Calculated properties

PBEsol run on Al3InN3P (Pm, no. 6), -1.5% (001) biaxial strain finished: atomic volume = 13.4 Å³ per atom
LDA run on Al3Ni5 (Cmmm, no. 65), +1% (100) biaxial strain finished: atomic volume = 11.1 Å³ per atom
r2SCAN run on scandium trialuminide (R-3m, no. 166) finished: atomic volume = 17.0 Å³ per atom
optPBE-vdW run on wolframite-type gallium niobate finished: atomic volume = 11.0 Å³ per atom; vs observed: GaNbO4 (C2): volume = 12.59 Å³/atom (diffraction)
MACE-MPA-0 (machine-learned potential) run on SnIn2 (P63/mmc, no. 194) finished: atomic volume = 27.5 Å³ per atom
EAM (force field) run on AgAu4Ni (P4/mmm, no. 123) finished: atomic volume = 16.0 Å³ per atom
LDA run on tin(IV) selenide (I4/mcm, no. 140) finished: atomic volume = 24.7 Å³ per atom; vs observed: SnSe2 (P-3m1): volume = 25.74 Å³/atom (diffraction)
r2SCAN run on Y4PSb3 (Cmmm, no. 65) finished: atomic volume = 28.1 Å³ per atom
HSE06 run on MgBeHg2Te4 (I-42m) finished: atomic volume = 31.2 Å³ per atom
r2SCAN run on B3As2Sb (Imm2, no. 44), -2.4% (010) biaxial strain finished: atomic volume = 14.5 Å³ per atom
TM run on AlGaNa2O4 (I-4, no. 82) finished: atomic volume = 12.3 Å³ per atom
HSE06+D3(BJ) run on PtTiSSe3 (Pm, no. 6), -0.75% (100) biaxial strain finished: atomic volume = 19.2 Å³ per atom